Computed values

crystal & symmetry & functional & volume [Å³/atom] & expt. \\
\hline
alpha-Ti & P6_3/mmc & SG4 & 16.8 & volume 17.66 Å³/atom (diffraction) \\
TaCoGa2 & Cmcm & HSE06 & 14.0 & - \\